Simulation summary

With MACE-MPA-0 (machine-learned potential), we obtain for Fe$_{3}$GaO$_{6}$ (space group R3) ((0001)-plane biaxial strain: -1%) an energy relative to the unstrained structure of 1.963 meV per atom and a half-trace of the in-plane stress tensor (compression negative) of -2.943 GPa.

Calculations on ScMnPt (space group Amm2) with GGA-PBE yield a theoretical k-mesh bandgap (can be wider than the actual bandgap, values under 0.1 eV given as 0) of 0.00 eV.

With GGA-PBEsol, we obtain for Hf$_{2}$ZrTiN$_{4}$ (space group P2/m) ((001)-plane biaxial strain: +2%) a maximum distance from Hf to its first-shell neighbors of 2.262 Å and a relative change in the (001) interplanar spacing of -1.609 %.

Calculations on GaAl$_{2}$BN$_{4}$ (space group Cm) with PET-OMat-S (machine-learned potential) yield a volume of 10 A^3/atom.

Calculations on Cu$_{3}$TaS$_{4}$ (space group P$\bar{4}$3m) (using the Cu$_{3}$TaSe$_{4}$ cell parameters) with GGA-PBEsol yield a theoretical energy band gap of 1.7 eV. Experiment gives unstrained Cu3TaS4 (P-43m) a band gap of 2.75 eV (powder, optical measurement).

With GGA-PBEsol, we obtain for Ni$_{8}$GeSi$_{3}$ (space group Pm) a volume of 11 A^3/atom.

Calculations on Ag$_{2}$PdSn (space group Pm) with GGA-PBE yield a distance from palladium to the closest atom in its first coordination shell of 2.853 Å and a maximum distance from Pd to its first-shell neighbors of 3.109 Å.

Calculations on a sheet of GeSe (+0.75% biaxial strain in its plane) with PW91 yield an average electron effective mass of 0.21 m0.

With PBE+D3(BJ), we obtain for Bi$_{4}$Sb$_{2}$Te$_{5}$Se (space group P3m1) (remark: doubtful: the gap is so narrow that the bands may be crossed or inverted) a theoretical energy band gap of 0.0 eV.

Calculations on CsKPdF$_{6}$ (space group F$\bar{4}$3m) with SCAN yield a volume of 17 A^3/atom.

With rigid-ion Morse (force field), we obtain for SrCaO$_{2}$ (space group R$\bar{3}$m) (+2.4% uniaxial deformation along [0001]) a volume of 15 A^3/atom.

With GGA-PBE, we obtain for AgAl (space group Pmmn) a min. optical phonon freq. at Γ (imag. as negative) of 91.18 cm^-1.

With HSE, we obtain for a 2D form of SbAsSeTe$_{2}$ a theoretical energy band gap of 1.0 eV.

Calculations on W$_{2}$ReO$_{9}$ (space group P4/mmm) with PET-OMat-S (machine-learned potential) yield a C$_{44}$ of 71.36 GPa.

Calculations on InSb (space group P4/nmm) with PBE+D3(BJ) yield a crystal density of 7.122 g/cm^3, a mean nearest-neighbour (NN) spacing of 3.024 Å, an a-axis lattice constant of 4.839 Å, a unit-cell edge length c of 4.711 Å and a mean Sb-site bond distance (CN = 4) of 3.024 Å. Measurements on InSb (F-43m) find a density of 5.8 g/cm³.

With DFT-LDA, we obtain for xanthoconite Ag$_{3}$AsS$_{3}$ (uniaxial strain ∥ [001]: -3%, transverse dimensions constant) an average electron effective mass of 0.44 m0.

With PET-MAD-S 1.6 (machine-learned potential), we obtain for Ag2CuSn (space group P3m1) a bulk modulus B of 83 GPa.

Calculations on AuGaSe$_{2}$ (space group P3m1) with PET-OMat-S (machine-learned potential) yield a volume of 26 A^3/atom.

With GGA-PBEsol, we obtain for Zn$_{2}$SSe (space group P3m1) (P3m1 configuration, 25% heteroatomic pairs) a crystal density of 4.826 g/cm^3, a mean nearest-neighbour (NN) spacing of 2.360 Å, an a-axis lattice constant of 3.885 Å and a unit-cell edge length c of 25.46 Å.

Calculations on Ga$_{3}$AlPAs$_{3}$ (space group Amm2) (-1.6% uniaxial deformation along [010]) with GLLB-SC yield a directionally averaged hole effective mass (harmonic mean) of 0.172 m0.

Calculations on Cs$_{2}$Sn$_{2}$Cl$_{5}$Br (space group Cmmm) with GGA-PBEsol yield an E$_{f}$ of -1.5 eV/atom.

With GGA-PBE, we obtain for Sr$_{2}$ZrNbO$_{6}$ (space group P4/mmm) (at 8 gigapascals) a density of electronic states g(E) within roughly 0.2 eV on either side of the Fermi level of 0.213 states/eV per atom.

Calculations on TiSnSi$_{2}$O$_{8}$ (space group P3) (at 3 gigapascals) with GW (G0W0@PBE) yield a theoretical energy band gap of 6.3 eV.

With GGA-PBEsol, we obtain for Ni$_{3}$Sn$_{2}$Bi$_{2}$ (space group Cm) (remark: doubtful: the k-mesh, or the interpolation on it, may be too coarse) a density of electronic states g(E) within roughly 0.2 eV on either side of the Fermi level of 0.440 states/eV per atom.